DFT results

Be₃Te₄Zn [No. 215]
functional: WC
remark: without LO-TO splitting
highest-frequency Γ mode without LO–TO splitting: 501 1/cm

MgSe₅Sn₄ [No. 12], lattice parameters set to MgPb₄Se₅ values
functional: PBE0
calculated smallest direct gap: 1.212 eV

Ag2YBiTe4 [P2/m]
functional: AM05
formation energy: -0.46 eV/atom

ilmenite-type GeO₃Zn, biaxial ε_∥ = +2.4%, (0001) plane
functional: PET-OMat-S (machine-learned potential)
strain energy: 14.43 meV/atom
average in-plane normal stress (+ tensile, − compressive): 9.095 GPa

Bi2Se2Te [I4/mmm]
functional: SevenNet-0 (machine-learned potential)
remark: doubtful: it relaxed to a cell whose proportions differ from the given one's by over 8%; without LO-TO splitting
highest-frequency Γ mode without LO–TO splitting: 172 1/cm
experiment: Bi2Se2Te (rhombohedral tetradymite-type, R-3m): highest zone-centre phonon = 159 cm⁻¹ (300 K, polarised micro-Raman)

LiS₈ [No. 2]
functional: rVV10
remark: without LO-TO splitting
highest-frequency Γ mode without LO–TO splitting: 665 1/cm

Ag₃BMg [No. 194], lattice parameters set to MgRh₃B values
functional: optB86b-vdW
average DOS within approximately ±0.2 eV of the Fermi level: 0.200 states/eV per atom

GaAlNP [P-4m2]
functional: HSE
c44: 93.44 GPa
VRH Poisson's ratio: 0.257
Vickers hardness H_V from an empirical formula: 11.24 GPa
longitudinal sound velocity v_l (polycrystalline): 7.649 km s⁻¹
shear sound speed (polycrystalline): 4.374 km s⁻¹
Debye temperature (elastic): 585.2 K

Al₂In₂N₇Sc₃ [No. 166]
functional: HSE
remark: without LO-TO splitting
highest-frequency Γ mode without LO–TO splitting: 735 1/cm

Mo₃N₄Ru₃ [No. 99], lattice parameters set to Nb₃Mo₃N₄ values
functional: HSE
net magnetic moment μ: 0.34 μ_B/atom

O₇Si₂SrZr [No. 63]
functional: SevenNet-l3i5+D3(BJ) (machine-learned potential)
incompressibility: 96 GPa

InTiGa2 [P4/mmm]
functional: PET-MAD-S 1.6 (machine-learned potential)
arithmetic mean of the Voigt and Reuss shear moduli: 29.09 GPa
polycrystalline Young's modulus (Hill): 78.20 GPa
c11: 130.0 GPa
c12: 67.80 GPa
c13: 58.63 GPa
c33: 123.8 GPa

AlPO4 [Cmmm]
functional: SevenNet-l3i5 (machine-learned potential)
cell volume per atom: 8.2 A^3/atom
experiment: AlPO4 (P3221): volume = 12.88 Å³/atom (298 K, diffraction)

AlPd₂Pt [No. 123]
functional: PET-MAD-S 1.6 (machine-learned potential)
incompressibility: 181 GPa

YHfTaO6 [P42nm]
functional: MACE-MPA-0+D3(BJ) (machine-learned potential)
arithmetic mean of the Voigt and Reuss shear moduli: 83.35 GPa
polycrystalline Young's modulus (Hill): 219.2 GPa
c11: 248.6 GPa
c12: 182.6 GPa
c13: 130.7 GPa
c33: 409.0 GPa

BaZrO3 [Cmmm]
functional: r²SCAN
formation energy: -3.49 eV/atom
experiment: BaZrO3 (cubic perovskite, Pm-3m): formation enthalpy = -1780 kJ/mol (powder, 298.15 K, emf third-law analysis combined with binary oxide data)